DFT results

According to DFT-HSE06, Mn2Ge (space group P63/mmc) (spins alternating (11-20) planes) (remark: doubtful: it includes the strain energy of another functional's geometry) has an energy relative to the ferromagnetic start of 32.10 meV per Mn atom.
At the PET-OMat-S (machine-learned potential) level, plutonium antimonide (space group P4/mmm) shows a volume of 26.1 Å³/atom. Experiment gives PuSb (Fm-3m) a volume of 30.39 Å³/atom (diffraction).
At the PET-OMat-S (machine-learned potential) level, PtAg3 (space group Pm-3m) (at 4 GPa) shows a volume of 16.5 Å³/atom.
According to PET-OMAD-S (machine-learned potential), Cu5Ni (space group Cmmm) (at 10 GPa) has a volume of 10.5 Å³/atom.
According to SevenNet-0 (machine-learned potential), AuSi4P2 (space group C2/m) has a formation energy of -0.05 eV/atom.
At the r2SCAN+rVV10 level, Mg4Nb4FeRu3Ni4 (space group P-43m) shows a computed band gap of 0.00 eV.
According to SevenNet-0 (machine-learned potential), YAg3Sb2 (space group P-3m1) has an elastic constant C11 of 102.6 GPa, an elastic constant C12 of 62.64 GPa, an elastic constant C13 of 53.91 GPa, an elastic constant C33 of 80.01 GPa and an elastic constant C44 of 11.13 GPa.
According to LAK, columbite-type tin(IV) oxide (+2.4% uniaxial strain along [001]) has a median energy of the optical transitions of 9.990 eV.
At the GW (G₀W₀@PBEsol) level, Ga6PAs5 (space group C2) (+3% uniaxial strain along [100], other dimensions held) shows a computed band gap of 1.05 eV.
According to DFT-r2SCAN, TaWB (space group P4/mbm) has an elastic constant C33 of 498.7 GPa, an elastic constant C44 of 179.4 GPa, a Poisson's ratio (Hill average) of 0.239, a longitudinal speed of sound in a polycrystal of 5.800 km/s, a transverse speed of sound in a polycrystal of 3.396 km/s and an elastic Debye temperature of 477.8 K.
According to rev-vdW-DF2, Zr2HfS6 (space group P-31m) has a bulk modulus of 38 GPa.
At the DFT-PBEsol level, CoCu2Ca2O2S2 (space group I4/mmm) (on the lattice of Sr2Cu2CoO2S2) shows a net magnetic moment of 0.20 μB/atom.
According to TPSS, Al5Ir2Ta (space group I4/mmm) (remark: doubtful: it includes the strain energy of another functional's geometry) has a formation energy of -0.59 eV/atom.
According to DFT-r2SCAN, CaPd2SiP (space group I4mm) (-1% uniaxial strain along [100]) has a lattice constant c of 9.954 Å, a density of 6.134 g/cm³, a mean distance to the nearest neighbour of 2.487 Å, a shortest distance from Si to its first shell of neighbours of 2.232 Å, a longest distance from Si to its first shell of neighbours of 2.445 Å and a mean transverse strain of 0.283 %.
According to DFT-r2SCAN, A15 Nb3Pt (space group Pm-3n) has a lattice constant a of 5.169 Å, a density of 11.40 g/cm³ and a mean distance to the nearest neighbour of 2.661 Å. In the lab, it shows a = 5.153 Å and a density of 11.5 g/cm³.
At the DFT-PBEsol level, NaCu3ZrSe2S2 (space group Cmm2) shows a volume of 21.3 Å³/atom.
At the HSE06+D3 level, ScTeCl (space group Pmmn) shows a bulk modulus of 23 GPa.
According to PET-OMat-S (machine-learned potential), Ni6PdCo (space group P-6m2) has a shear modulus (Hill average) of 73.25 GPa, a Young's modulus (Hill average) of 195.2 GPa, an elastic constant C11 of 308.4 GPa, an elastic constant C12 of 146.2 GPa, an elastic constant C13 of 125.8 GPa and an elastic constant C33 of 336.3 GPa.
At the DFT-PBEsol level, Al2CuNi (space group P4/mmm) (+1% biaxial strain in the (001) plane) shows a volume of 12.3 Å³/atom.
At the rev-vdW-DF2 level, InAlS2 (space group I-42d) shows a hole mass (harmonic mean over directions) of 0.512 m_e and an energy relative to the I4/mcm structure of 89.20 meV/atom.
According to PBE0, matlockite-type BaFBr (space group P4/nmm) has a computed band gap of 6.76 eV. Measurements on it find a band gap of 8.3 eV (excitation spectrum threshold).
At the MACE-MPA-0 (machine-learned potential) level, Ba4IrS6 (space group R-3c) shows a formation energy of -1.55 eV/atom.
At the DFT (LDA) level, copper manganite (space group Fd-3m) (spins up-up-down-down) shows a net magnetic moment of 0.00 μB/atom.
At the N12 level, CoIrSc2 (space group P4/mmm) shows a volume of 15.5 Å³/atom.